Simulation summary

According to r²SCAN+SOC, NbMo2Pt2Ge6 (Cm) (remark: doubtful: it includes the strain energy of another functional's geometry) has an E_f of -0.06 eV/atom. According to GGA-PBEsol, the V-Au compound VAu2 (P6/mmm, No. 191) (remark: not the ground state; doubtful) has a density of 15.30 g/cm³, a ⟨d_NN⟩ of 2.649 Å, a unit-cell parameter a of 4.572 Å, a c lattice constant of 2.668 Å and a mean V-site bond distance (CN = 14) of 2.916 Å. At the HSE06+D3 level, ZrSnPtS6 (P3m1) (+1% biaxial strain in the (0001) plane) shows a unit-cell parameter a of 3.641 Å, a c lattice constant of 17.16 Å, a density of 5.034 g/cm³, a ⟨d_NN⟩ of 2.501 Å, a minimum first-shell distance around Sn of 2.555 Å and a first-shell Sn bond distance (max.) of 2.555 Å. At the r²SCAN-L level, Hg2Sn2TeSSe2 (Cm) shows an average DOS within approximately ±0.2 eV of the Fermi level of 0.216 states/eV per atom. According to MS-PBEl, the La-Ce-In compound LaCe2In2 (Imm2, No. 44) (+1.6% uniaxial strain along [100]) has an average DOS within approximately ±0.2 eV of the Fermi level of 1.413 states/eV per atom, a spin polarization near E_F of 54.29 % and a highest spin magnetic moment among all atomic sites of 0.877 Bohr magnetons. At the SevenNet-0 (machine-learned potential) level, Ti2GaC (titanium gallium carbide) (R3m, No. 160) (+2% uniaxial strain along [1-100]) shows a total energy per atom referenced to zero strain of 3.106 meV/atom and a uniaxial stress (+ tensile, − compressive) of 3.591 GPa. According to GGA-PBEsol, the Mn-Al compound Mn2Al (P-62m, No. 189) has a density of 6.389 g/cm³, a ⟨d_NN⟩ of 2.461 Å, a unit-cell parameter a of 7.012 Å, a c lattice constant of 2.506 Å and a mean Al-site bond distance (CN = 9) of 2.510 Å. At the GAM level, Ta2Co3Al3 (P4mm) shows an average DOS within approximately ±0.2 eV of the Fermi level of 0.700 states/eV per atom. According to SevenNet-0 (machine-learned potential), hafnium oxide (HfO2) (Pbcn, No. 60) has a volume per atom of 12.4 Å³ per atom. When HfO2 (P21/c) is measured, the volume is 11.53 Å³/atom (diffraction). At the SevenNet-l3i5 (machine-learned potential) level, the Ba-Sr-Ca compound BaSr4Ca4 (I4/mmm, No. 139) shows an E_f of 0.01 eV/atom. At the PET-OMat-S (machine-learned potential) level, Cd8S5Se2Te (P3m1, No. 156) shows a frequency of the lowest Γ-point optical mode (negative values denote imaginary frequencies) of 14.05 cm-1. At the r²SCAN level, PbSn4HgSe6 (P2/m) (+1% biaxial strain in the (010) plane) shows a volume per atom of 27.3 Å³ per atom. At the TPSS level, the Au-Zn compound AuZn5 (P-62m, No. 189) (remark: doubtful: it includes the strain energy of another functional's geometry) shows an E_f of -0.12 eV/atom. According to HSE, Y2Pt2In (P4/mbm) (-1.5% biaxial strain in the (001) plane) has an average in-plane stress (σ_xx + σ_yy)/2 (tensile > 0) of -2.330 GPa. According to SevenNet-l3i5 (machine-learned potential), Sr3Cu2Fe2O5S2 (I4/mmm, No. 139) has a volume per atom of 14.9 Å³ per atom. At the GGA-PBEsol level, ScBiO2 (scandium bismuth oxide) (R-3m, No. 166) (on the lattice of LuBiO2) shows an average DOS within approximately ±0.2 eV of the Fermi level of 0.126 states/eV per atom.